DFT results

formula; symmetry; experiment; theory; computed least direct gap [eV]; computed band gap with spin-orbit coupling [eV]
cubic SnCl2 (stannous chloride); Fm-3m, no. 225; SnCl2 (Pnma): band gap = 3.9 eV (300 K, diffuse reflectance), band gap = 3.9 eV; HSE06 hybrid DFT; 4.54; 3.51